Q: What does HSE06 give for the Y₂TeS (11-20) surface (R3m) (4.0 Å film)?
A: The calculated band gap is 0.0 eV.

Q: What does rMS-RPBEl give for the intermetallic LiZrRhPb (110) surface (F-43m) (13.7 Å film)?
A: The calculated band gap is 0.0 eV.

Task: estimate the OFR2 result for the (001) surface of nickel zinc arsenide NiZnAs (P4/nmm) (22.1 Å film).
Answer: calculated band gap 0.0 eV

Task: estimate the HSE06 result for AsNO (Cc).
Answer: calculated band gap 4.1 eV

In the lab, In5P3As2 (alloy, F-43m) shows a band gap of 0.93 eV (film, 4 K, photoluminescence).
Task: estimate the HSE06 result for the In₅P₃As₂ (100) surface (C2) (9.4 Å film).
Answer: calculated band gap 1.4 eV

Task: estimate the r²SCAN+D3(BJ)-ATM result for the Ca₃SeC₃ (11-20) surface (P-6m2) (8.1 Å film).
Answer: calculated band gap 1.1 eV

Q: What does PBE0 give for Hg₃SSeTe (Imm2)?
A: The calculated band gap is 0.7 eV.

Q: What does LDA give for the intermetallic MgAgZn₂ (100) surface (I-4m2) (6.1 Å film)?
A: The calculated band gap is 0.0 eV.

Task: estimate the PBEsol result for the intermetallic Pd₃Au₂In₂Sn (11-20) surface (R3m) (6.6 Å film).
Answer: calculated band gap 0.0 eV

Q: What does WC give for a (100) thin film of intermetallic ZrAuCu (about 8 Å thick)?
A: The calculated band gap is 0.0 eV.

Task: estimate the HSE06 result for the (100) surface of hafnium chromium silicide Hf₂CrSi₂ (P4/mbm) (12.8 Å film).
Answer: calculated band gap 0.0 eV

As measured, Co3B (Pnma) has a band gap of 0 eV (a metal, no gap).
Task: estimate the PBEsol result for Co₃B (tricobalt boride) (I-42m).
Answer: calculated band gap 0.0 eV